First-principles data

| compound | symmetry | system | method | remark | result | lab value |
|---|---|---|---|---|---|---|
| C15 ScNi<sub>2</sub> | - | Co substituting for Ni, 1 in 16 | r2SCAN meta-GGA | - | D(E) averaged from about 0.4 eV below to about 0.4 eV above E<sub>F</sub> 0.820 states/eV per atom | - |
| Sb<sub>6</sub>STe<sub>8</sub> | P-1 | neutral interstitial Te, 30-atom cell, from the pure elements | PET-OMat-S+D3(BJ) (machine-learned potential) | - | defect formation enthalpy ΔH<sub>f</sub> 1.92 eV | - |
| NaBiTi2O6 | C2/m | F substituting for O (3-fold site), 1 in 18 | GGA-PBE | - | substitution energy 0.37 eV | - |
| LaPt5 | P6/mmm | - | r2SCAN meta-GGA | - | D(E) averaged from about 0.4 eV below to about 0.4 eV above E<sub>F</sub> 0.610 states/eV per atom | - |
| GeSi<sub>2</sub>N<sub>4</sub> | P2<sub>1</sub>/m | (010) surface plane, 7.5 Å film | GGA-PBE | - | calculated smallest valence-to-conduction band gap at the same k-point 0.969 eV | - |
| HfZrO4 | Pmmn | (010) surface, 5.4 Å film | HSE06@PBE | - | E<sub>vac</sub> − E<sub>VBM</sub> 5.83 eV | - |
| Sr4HfZrSn2O12 | I4/m | - | GGA-PBEsol | - | calculated band-gap energy 3.40 eV | - |
| pyrite-type PtSb<sub>2</sub> | Pa-3 | (001) surface plane, 6.5 Å film | DFT-LDA | doubtful: it includes the strain energy of another functional's geometry | surface energy σ 0.88 J/m² | - |
| TiNiGe | Pnma | (100) surface plane, 9.2 Å film | DFT-LDA | - | electron work function 3.21 eV | - |
| CsY2CAs | P4mm | Ca substituting for Y, under +1% of biaxial strain in the (001) plane (on the ordered crystal's own axes), 25% Ca | GGA-PBE | - | unit-cell edge length a 4.844 angstrom; c 7.606 angstrom; average distance from the impurity site to the 2 nearest atoms 2.576 angstrom; change in average atomic volume 0.003 % | - |
| ordered In<sub>0.5</sub>Ga<sub>0.5</sub>P<sub>0.75</sub>As<sub>0.25</sub> | R3m | (11-20) surface plane, 4.1 Å film | GGA-PBE | - | E<sub>vac</sub> − E<sub>VBM</sub> 5.44 eV | - |
| Fe<sub>2</sub>PCl | P4mm | - | rev-vdW-DF2 | - | net magnetic moment μ 1.06 Bohr magnetons per atom | - |
| ordered Sn<sub>1.5</sub>GeSi<sub>0.5</sub>N<sub>4</sub> | Pm | - | HSE06 hybrid DFT | - | calculated widest band gap in the vicinity of the Fermi level 2.277 eV; calculated occupied-unoccupied gap 2.277 eV | - |
| Fe<sub>3</sub>Rh<sub>3</sub>SiGe<sub>2</sub> | P-6 | - | GGA-PBEsol | - | D(E) averaged from about 0.4 eV below to about 0.4 eV above E<sub>F</sub> 0.810 states/eV per atom; spin polarization near the Fermi level -60.81 %; highest spin magnetic moment among all atomic sites 2.609 μ_B | - |
| In<sub>3</sub>P<sub>2</sub>Sb | P3m1 | Te substituting for P (site 1 of 2), 1 in 8 | LAK | doubtful: it includes the strain energy of another functional's geometry | substitution energy 0.55 eV | - |
| zinc blende InP | - | (110) surface plane, 16.6 Å film | HSE06@PBE | - | E<sub>vac</sub> − E<sub>VBM</sub> 5.57 eV | ionisation energy 5.69 eV ((110) face, photoelectric threshold) |
| ScAg<sub>2</sub> | I4/mmm | (001) surface plane, 17.9 Å film | DFT-LDA | - | electron work function 4.76 eV | - |
| AlBNP | P-6m2 | neutral antisite B on the P sublattice, under +1.5% of biaxial strain in the (0001) plane (on the ordered crystal's own axes), 48-atom cell, from the pure elements | MACE-MPA-0 (machine-learned potential) | doubtful: it includes the strain energy of another functional's geometry | defect formation enthalpy ΔH<sub>f</sub> 1.68 eV | - |
| RbCd<sub>3</sub>HgAs<sub>3</sub> | Pmm2 | - | GGA-PBE | doubtful: the cell and its end members may not have kept one structure | enthalpy of mixing ΔH<sub>mix</sub> from the P4/mmm end members RbHg<sub>4</sub>As<sub>3</sub> and RbCd<sub>4</sub>As<sub>3</sub> 10.47 meV atom⁻¹ | - |
| GaAl<sub>2</sub>AsSb<sub>2</sub> | Imm2 | (010) surface plane, 12.7 Å film | r2SCAN meta-GGA | - | average nearest-neighbor distance 2.531 angstrom; slab thickness d between the centres of the outermost atoms 11.12 angstrom; separation of the closest pair of atoms 2.432 angstrom | - |
| B20 CoSi | P213 | - | PET-OMat-S (machine-learned potential) | - | E<sub>form</sub> -0.61 eV per atom | formation enthalpy -24 kcal/mol (FeSi type) |
| WTeS | Cm | - | rev-vdW-DF2 | - | calculated band-gap energy 0.87 eV | - |
| Sc<sub>2</sub>In<sub>2</sub>AlGaN<sub>6</sub> | Cm | - | GGA-PBEsol | - | E<sub>form</sub> -0.91 eV per atom | - |
| ordered SnS<sub>1.25</sub>Se<sub>0.75</sub> | R3m | neutral Se monovacancy, 24-atom cell | HSE06 hybrid DFT | - | calculated widest band gap in the vicinity of the Fermi level 0.686 eV; calculated occupied-unoccupied gap 0.686 eV | undoped SnS1.25Se0.75 (alloy, P-3m1): optical gap 1.71 eV (300 K, piezoreflectance) |